Computed values

Crystal; Symmetry; Case; Method; Remark; Result; lab value
Sr3HfNb2O9; Cmmm; -; rSCAN; -; D(E) averaged from about 0.4 eV below to about 0.4 eV above E_F 0.192 states/eV per atom; -
FeCoNi; I4mm; -; SevenNet-0 (machine-learned potential); doubtful: it relaxed to a cell whose proportions differ from the given one's by over 8%; lowest optical-branch frequency at the BZ center (negative for an imaginary mode) 128.0 cm-1; -
ZrO2; P42/nmc; (101) surface, 5.9 Å film; PET-MAD-S 1.6 (machine-learned potential); -; surface energy γ 1.22 J/m²; ZrO2 (tetragonal, P42/nmc): mean surface energy = 0.9 J/m² (powder, nanostructure, surface enthalpy, nanocrystalline, area from XRD crystallite size, oxide melt solution calorimetry)
HfPt2SSe5; Cm; isolated sheet, 2-layer-thick film; PET-OMat-S+D3(BJ) (machine-learned potential); doubtful: the cells may differ in a second way, such as a distortion that only some of them made, so their differences needn't come from the stated change; cleavage energy E_cl 0.49 J/m²; -
rock salt strontium monoselenide; Fm-3m; S incorporated on the Se sublattice (SSe), 1/16 substitution; LDA; -; energy of substitution -0.35 eV; -
wurtzite indium(III) phosphide; -; -; r²SCAN; -; calculated min. direct gap 1.098 eV; InP (P63mc): band gap = 1.42 eV (nanostructure, 300 K, photoluminescence)
tetragonal WSi2; I4/mmm; (110) surface, 11.4 Å film; PBEsol; -; work function 4.38 eV; WSi2 (I4/mmm): work function = 4.7 eV (300 K)
LiNiP2O7; C2; -; r²SCAN; -; "D(E) averaged from about 0.4 eV below to about 0.4 eV above E_F 0.237 states/eV per atom; DOS spin polarization near E_F 19.53 %; maximum local spin moment 0.979 μB"; -
MoRu5; P-6m2; Co substituting for Ru (site 3 of 3), 20% Co; LDA (VWN); -; "D(E) averaged from about 0.4 eV below to about 0.4 eV above E_F 1.013 states/eV per atom; DOS spin polarization near E_F -0.56 %; total spin magnetic moment of the cell 1.086 μB; maximum local spin moment 1.018 μB"; -
BiSbTe3; P21/m; -; HSE06@PBE; -; calculated band gap 0.48 eV; -
trigonal tellurium; -; neutral vacancy (VTe), 27 atoms per supercell, pure elements as reference; r2SCAN+D3(BJ); doubtful: it includes the strain energy of another functional's geometry; defect formation energy 0.62 eV; Te (P3121): vacancy formation energy = 0.8 eV (single crystal, approximate, from quenched-in acceptor concentration attributed to vacancies, quenching)
NiSi2; -; (111) film, about 9 Å thick; PBEsol; -; "unit-cell parameter a 3.812 Å; nearest-neighbor distance averaged over all atoms 2.305 Å; geometric thickness (center to center of the outermost atoms) 7.513 Å"; -
(11-20)-oriented wurtzite SiGe surface; -; H-capped slab of thickness 5.9 Å; HSE06@PBE; -; calculated min. direct gap 3.251 eV; -
GeSi4C; Imm2; -; r²SCAN; -; D(E) averaged from about 0.4 eV below to about 0.4 eV above E_F 0.048 states/eV per atom; -
NaY2CuS4; Cmcm; -; LDA; -; "calculated max. energy gap near E_F 0.834 eV; calculated energy gap between occupied and unoccupied states 0.834 eV"; -
AlGaN2; P4/mmm; -; CHGNet 0.3.0 (machine-learned potential); -; volume 9.2 Å³ per atom; -
Mn2SbAs; P-6m2; -; PW91; -; "D(E) averaged from about 0.4 eV below to about 0.4 eV above E_F 0.672 states/eV per atom; DOS spin polarization near E_F -15.56 %; maximum local spin moment 2.945 μB"; -
In3GaP3As; Cm; Zn incorporated on the In sublattice (ZnIn) (site 2 of 3), 1/12 substitution; r2SCAN+D3(BJ); -; energy of substitution 0.77 eV; -
Sb4SSeTe4; C2/m; isolated sheet, 2-layer-thick film; PET-OMat-S+D3(BJ) (machine-learned potential); -; cleavage energy E_cl 0.38 J/m²; -
L10 CuNi; P4/mmm; -; EAM (force field); -; compression modulus 155 GPa; -
(001)-oriented zirconium orthogermanate surface; I41/a; thickness t = 7.9 Å; PBEsol; -; EA 3.73 eV; -
(010)-oriented Cd3SSe2 surface; Imm2; thickness t = 12.7 Å; HSE06@PBE; -; calculated band gap 2.05 eV; -
In2CS; P3m1; -; MACE-MPA-0 (machine-learned potential); -; lowest optical-branch frequency at the BZ center (negative for an imaginary mode) 50.54 cm-1; -
(010)-oriented TiGeO4 surface; Cmmm; thickness t = 9.8 Å; r²SCAN; -; calculated band gap 1.17 eV; -
Hf3ZrS4Se4; Pm; -; PBE+D3(BJ); -; "unit-cell parameter a 5.949 Å; unit cell dimension b 3.670 Å; c-axis length 12.69 Å; mass density 6.419 g cm⁻³; nearest-neighbor distance averaged over all atoms 2.583 Å; conventional unit cell angle β 90.20 degrees"; -
SrPtGe3; I4mm; -; PBEsol; -; D(E) averaged from about 0.4 eV below to about 0.4 eV above E_F 0.321 states/eV per atom; -
(11-20)-oriented GeSi5 surface; P3m1; H-capped slab of thickness 3.9 Å; PBEsol; -; EA 3.00 eV; -
YInAlN3; P3m1; Si incorporated on the N sublattice (SiN) (next to 3 Al and 3 Y), 1/12 substitution; PBE; -; energy of substitution 4.51 eV; -
(0001)-oriented elemental silver surface; R-3m; thickness t = 4.9 Å; r²SCAN; doubtful: the k-mesh, or the interpolation on it, may be too coarse; work function 4.43 eV; Ag (phase not stated): work function = 4.26 eV (relatively uncertain, photoemission)
TiMoC; I-4m2; N incorporated on the C sublattice (NC) (next to 2 Mo and 4 Ti), 10% N substitution; r²SCAN; -; D(E) averaged from about 0.4 eV below to about 0.4 eV above E_F 0.602 states/eV per atom; -
ZrSeTe; P3m1; neutral antisite Se on the Zr sublattice (SeZr), 27-site supercell; vdW-DF; -; D(E) averaged from about 0.4 eV below to about 0.4 eV above E_F 0.203 states/eV per atom; -
InBAs2; P3m1; neutral interstitial O (O_i), 36-site supercell; PBE+D3; -; D(E) averaged from about 0.4 eV below to about 0.4 eV above E_F 0.172 states/eV per atom; -